crystal	symmetry	case	method	remark	computed Eg [eV]	observed
HfSiO4	I41/amd	-0.5% biaxial strain in the (001) plane	rev-vdW-DF2	-	5.47	unstrained HfSiO4 (amorphous): band gap 6.0 eV
NiNb	Pmma	-1.2% uniaxial deformation along [001]	TM	-	0.00	-
AlCoCuMn	F-43m	-	HSE	-	0.00	-
BiLa2Te	Pmmm	-	HSE	-	0.00	-
SnGaRu4Sc2	P4/mmm	-	AM05	-	0.00	-
ordered Ga0.5Al0.5P0.5Sb0.5	P-4m2	-	HSE	-	1.03	-
B4NP2As	P3m1	at p = 2.5 GPa	r2SCAN0	-	1.41	-
CuCPS	R3m	ordered, space group R3m, 55% unlike pairs	HSE	-	0.72	-
Hf3Fe4Al	R-3m	-	vdW-DF2	-	0.00	-
NiAl2	C2/m	-	LDA (VWN)	-	0.00	-
ordered Mg0.2Hg0.8S0.6Se0.4	R3m	-	GGA-PBEsol	-	0.00	-
ZnN6	C2	+2.4% biaxial strain in the (010) plane	r2SCAN0	-	6.01	-
ordered Si0.5Ge0.4Sn0.1	Imm2	at p = 6 GPa	GW (G₀W₀@HSE06)	-	0.58	-
double perovskite TaLa2NaO6	-	(100) in-plane biaxial strain of +2.4%	revM06	-	7.61	-
GaV3C	Pm-3m	-	TPSS	-	0.00	-
C16H4Cl4N4	P-1	at 2 GPa	HSE06+D3	-	2.28	-
CdSnSSe	P2/m	-	r²SCAN	-	0.15	-
orthorhombic SnSe	Pnma	-	r2SCANh	-	1.27	band gap 0.89 eV (orthorhombic (GeS-type, Pnma), single crystal, 300 K, optical absorption)
PbSnHgTe3	Imm2	-	v2-sregTM	-	0.00	-
C6H5NO2	P-1	at p = 0.5 GPa	rVV10	-	3.10	-
Ag2SrGeS3Se	P1	-	mBJ	-	1.33	-
MnBa2S4	Fmmm	-	HSE	not the ground state	0.00	-
Sb3Te3O	P63/m	-	SG4	-	0.00	-
BiNbTi2Zr4	Amm2	-	r²SCAN	-	0.00	-